Calculated properties

## monoclinic Al1 Ga1 In2 S1 Se1 Te2 in Cm, no. 8
HSE06+D3(BJ) results
mean atomic volume: 28.7 Å^3/atom

## orthorhombic Sb2 Te5 in Fdd2, no. 43, keeping the As2Te5 lattice
DFT (LDA) results
remark: doubtful: the gap is so narrow that the bands may be crossed or inverted
calculated E_g: 0.14 eV

## rhombohedral Mo1 N3 V2 in R32, no. 155, keeping the Ta2MoN3 lattice
DFT (LDA) results
calculated E_g: 0.00 eV

## tetragonal Be2 S1 Se1 in P-4m2, no. 115, -1% equibiaxial strain in (100)
DFT-HSE06 results
calculated direct band gap: 3.532 eV

## tetragonal N3 Y4 in I4/mmm, no. 139
DFT-r2SCAN results
phonon-limited basal-plane resistivity at 300 K: 32.02 μΩ-cm
c-axis resistivity due to electron-phonon scattering at 300 K: 38.61 μΩ-cm
λ: 0.315
mean free path l_e of conduction electrons at 300 K: 7.084 nm

## orthorhombic Al1 La1 Ni4 in Cmmm, no. 65
DFT-r2SCAN results
enthalpy of formation: -0.42 eV atom⁻¹
expt.: Al1 La1 Ni4 (P6/mmm): formation enthalpy -58.6 kcal/mol (aluminum solution calorimetry)

## hexagonal ditungsten nitride in P63/mmc, no. 194, +1.6% equibiaxial strain in (0001)
PET-OMAD-S (machine-learned potential) results
mean atomic volume: 12.2 Å^3/atom

## rhombohedral Ge3 Hf3 N8 in R-3m, no. 166, +3% equibiaxial strain in (11-20)
r2SCAN+D3(BJ)-ATM results
remark: without LO-TO splitting
highest phonon wavenumber at q = 0 (without LO–TO splitting): 834 cm-1

## monoclinic B1 Bi1 S4 Sr1 in C2/m, no. 12, -2.4% equibiaxial strain in (100)
MACE-MPA-0 (machine-learned potential) results
energy relative to the unstrained structure: 6.136 meV/atom
average in-plane normal stress (+ tensile, − compressive): -1.799 GPa

## trigonal Al5 As5 Ga1 P1 in P3m1, no. 156, -1.2% equibiaxial strain in (0001)
DFT-r2SCAN results
static dielectric constant ε_0: 10.4

## hexagonal In1 Zr2 in P63/mmc, no. 194
GAM results
remark: without LO-TO splitting
highest phonon wavenumber at q = 0 (without LO–TO splitting): 216 cm-1

## NiAs-type baria in P63/mmc, no. 194
PET-OMAD-S (machine-learned potential) results
modulus of rigidity (Hill average): 28.13 GPa
Young's modulus (Voigt–Reuss–Hill average): 74.57 GPa
elastic constant C11: 108.8 GPa
elastic constant C12: 68.07 GPa
elastic constant C13: 30.83 GPa
elastic constant C33: 165.1 GPa
expt.: BaO (rock salt, Fm-3m): shear modulus 36.79 GPa (296 K, adiabatic, Hill average of single-crystal constants, ultrasonic pulse)

## C15 NaPt2 in Fd-3m, no. 227
HISS results
calculated E_g: 0.00 eV

## Ba3ZrTi2O9 in P-3m1
SevenNet-0 (machine-learned potential) results
enthalpy of formation: -3.17 eV atom⁻¹

## LaYO2H2 in P-4m2, 2 + 2 superlattice
DFT (LDA) results
enthalpy of formation: -2.47 eV atom⁻¹

## orthorhombic Ba1 Br5 Sb1 Sr3 in Imm2, no. 44, -1.6% equibiaxial strain in (010)
DFT-r2SCAN results
unit cell dimension a: 4.706 Å
length of lattice vector b: 8.770 Å
length of lattice vector c: 17.89 Å
ρ: 4.144 g/cm³
average nearest-neighbor distance: 3.128 Å
shortest Sb nearest-neighbour distance: 3.218 Å

## zinc blende magnesium selenide, under an applied pressure of 1 GPa
r2SCANh results
calculated E_g: 3.97 eV
expt.: MgSe (zinc blende, F-43m) at ambient pressure: band gap 4.05 eV (300 K)

## HfCu2Zn in P4/mmm
DFT-HSE06 results
calculated E_g: 0.00 eV

## MgYIr2Ge2 in P-3m1
HSE12s results
min. optical phonon freq. at Γ (imag. as negative): 82.16 cm-1

## trigonal Ni1 Pt1 Sb2 in P-3m1, no. 164
HISS results
calculated E_g: 0.00 eV

## Rb4AuHCl2 in P2/m
PBEsol+D3 results
enthalpy of formation: -1.05 eV atom⁻¹

## tetragonal Sc1 Zr3 in P4/mmm, no. 123
DFT-HSE06 results
min. optical phonon freq. at Γ (imag. as negative): 95.88 cm-1

## rhombohedral hafnium(IV) selenide in R-3m, no. 166
r2SCAN+rVV10+SOC results
calculated E_g: 0.51 eV
expt.: HfSe2 (1T octahedral layered, P-3m1): band gap 1.13 eV

## tetragonal As4 Be1 Cd1 Ge2 in I-4, no. 82, +2% uniaxial strain parallel to [001]
PET-OMat-S (machine-learned potential) results
mean atomic volume: 23.4 Å^3/atom

## monoclinic Ge1 Mg3 O8 Zn3 in C2/m, no. 12
SOGGA results
remark: doubtful: it includes the strain energy of another functional's geometry
enthalpy of formation: -2.02 eV atom⁻¹

## VGe in P213
DFT-PBEsol results
remark: without LO-TO splitting
highest phonon wavenumber at q = 0 (without LO–TO splitting): 338 cm-1

## γ-InSe in R3m, +3% shear strain between [1-100] and [0001]
rVV10 results
energy relative to the unstrained structure: 0.920 meV/atom
shear stress: 0.333 GPa

## orthorhombic Al2 As1 In2 N3 in Pmm2, no. 25, keeping the Ga2Al2N3As lattice
DFT-PBEsol results
remark: without LO-TO splitting
highest phonon wavenumber at q = 0 (without LO–TO splitting): 763 cm-1

## rhombohedral Cd4 S1 Se1 Te2 in R-3m, no. 166, under an applied pressure of 1.5 GPa
rev-vdW-DF2 results
average DOS within approximately ±0.2 eV of the Fermi level: 0.308 states/eV per atom

## L12 Mn3Ge, +2% equibiaxial strain in (001)
HSEsol results
remark: doubtful
mean atomic volume: 16.4 Å^3/atom

## monoclinic lutetium disilicate in C2/m, no. 12, +3% biaxial strain parallel to (100), zero out-of-plane strain
DFT-PBEsol results
energy relative to the unstrained structure: 21.77 meV/atom
average in-plane normal stress (+ tensile, − compressive): 8.856 GPa

## cubic Mg2 Y1 in Fd-3m, no. 227
HISS+SOC results
average DOS within approximately ±0.2 eV of the Fermi level: 0.676 states/eV per atom